r²SCAN predicts that Cs₂MnRhH₆ in C2/m has a computed VBM–CBM gap of 0.1 eV.

HSE06 gives TlAgF₂ in Fm3̄m a computed VBM–CBM gap of 3.1 eV.

r²SCAN gives Nb₂NiOs₅ in P4/mmm a computed VBM–CBM gap of 0.0 eV.

As measured, BiCuS2 (Pnma) has a band gap of 1.65 eV. HSEsol gives emplectite (BiCuS₂) a computed VBM–CBM gap of 1.4 eV.

HSE06 gives AgAl₃Te₅ in P4̄ a computed VBM–CBM gap of 1.5 eV.

Measurements on TeO2 (P41212) find an optical gap of 3.5 eV. r²SCAN predicts that α-TeO2 in P41212 has a computed VBM–CBM gap of 3.4 eV.

PBE gives Sb₂SiO₅ in P4̄2₁m a computed VBM–CBM gap of 3.6 eV.

Experiment gives Ag2MoO4 (Fd-3m) an optical gap of 3.38 eV (the highest of five samples, the lowest being 3.30 eV, at an unstated temperature, by diffuse reflectance, on a powder). PBE gives Ag₂MoO₄ in Fd3̄m a computed VBM–CBM gap of 1.9 eV.

r²SCAN predicts that Ra₃Dy₄O₉ in P6̄2c (treated as non-magnetic) (remark: 4f levels left out) has a computed VBM–CBM gap of 3.6 eV.

r2SCAN+U gives NiF₃ in P6/mmm a computed VBM–CBM gap of 0.0 eV.

PBE gives Na2FeTeO6 in P-1 a computed VBM–CBM gap of 0.6 eV.

an optimally tuned hybrid with spin-orbit coupling gives MgBe₂As₂ in P3̄m1 a computed VBM–CBM gap of 1.0 eV.